HSEsol predicts that SrRuO3 in I4/mcm has a magnetization M of 0.40 μB/atom. As measured, SrRuO3 (orthorhombic distorted perovskite (GdFeO3 type), Pnma) has a saturation moment per atom of 0.28 μB (high-field magnetization).
LAK gives cubic ordered AlAs0.25P0.75 in P-43m a me* of 0.32 m₀.
PBE gives a (100) thin film of TiAl3 (t ≈ 10 Å, outermost Al atoms replaced with Ag) a density of states within about 0.2 eV of the Fermi energy of 0.754 states/eV per atom, a spin polarization ratio near the Fermi energy of 8.81 % and a maximum local spin moment of 0.716 μ_B.
rigid-ion Morse (force field) predicts that LiNbO3-type MgSiO3 has an incompressibility of 208 GPa. In experiments on MgSiO3 (perovskite, Pnma), the bulk modulus is 266 GPa (300 K).
PBE gives hexagonal V2WTa3C6 in P-6 a density of states within about 0.4 eV of the Fermi energy of 0.488 states/eV per atom.
PBEsol predicts that monoclinic ordered Sn1.5Si5.5C in Cm has a formation enthalpy of 0.33 eV/atom.
PBEsol gives the (1 0 0) face of orthorhombic Cs3BrI2 in Cmmm (film thickness 6.3 Å) a surface formation energy of 0.12 J m⁻².
PBE+D3(BJ) predicts that a 2D sheet of rhombohedral BiSbSe3 in R3m (2-layer slab) has a calculated minimum vertical band gap of 0.428 eV.